Q: What does r2SCAN+rVV10 give for Hg9O (#166)?
A: The density is 13.07 g/cm³, the energy relative to the most stable decomposition products is 59 meV/atom, the cohesive energy of the solid is 0.99 eV atom⁻¹ and the total density of states (TDOS) at E_F is 0.29 per eV per atom.

Task: estimate the DD-RSH-CAM result for C2H (#166).
Answer: theoretical bandgap difference (lowest direct − fundamental, DD-RSH-CAM) 0.00 eV

Task: estimate the HSE06 result for NaAuTe (Pmma).
Answer: theoretical min. direct gap 1.96 eV

Task: estimate the r2SCAN result for KTiO(BO3) (P3).
Answer: mean atomic volume 13.0 Å3/atom

Q: What does r2SCAN+rVV10 with independent particles and r2SCAN+rVV10's gap, where absorption reaches 1 per μm give for KSr3SiCl3 (Pm-3m)?
A: The photon energy at which the absorption coefficient reaches 1 μm⁻¹ is 0.26 eV.

Q: What does r2SCAN+rVV10 give for CsBi3S5 (Pnma)?
A: The mean atomic volume is 28.9 Å3/atom.
As measured, it has a volume of 28.82 Å³/atom (diffraction).

Q: What does r2SCAN give for Rb2CoH5 (#63)?
A: The maximum zone-center phonon frequency without the nonanalytic correction is 1827 cm-1, the ν (strongest IR line) is 1126 cm-1, the strongest IR peak intensity normalized to the sum of all IR intensities is 39 %, the maximum IR mode intensity is 3440 km/mol per formula unit and the volume-normalised total infrared band strength is 69.06 km/mol per Å³.

Q: What does r2SCAN give for Ca2PdC3 (#164)?
A: The maximum zone-center phonon frequency without the nonanalytic correction is 1453 cm-1, the lowest optic-mode frequency ω_opt,min is 33 cm-1 and the RMS phonon frequency is 699 cm-1.